Computed values

1. SnO (Pmn21), -0.5% [001] uniaxial strain: PBEsol+D3(BJ) (remark: doubtful: it relaxed to a cell whose proportions differ from the given one's by over 8%) cell volume per atom 16.3 A^3/atom; vs experiment: unstrained SnO (P4/nmm): volume = 17.46 Å³/atom (diffraction)
2. In2Al5P2Sb5 (Cm): PBEsol calculated energy gap 0.37 eV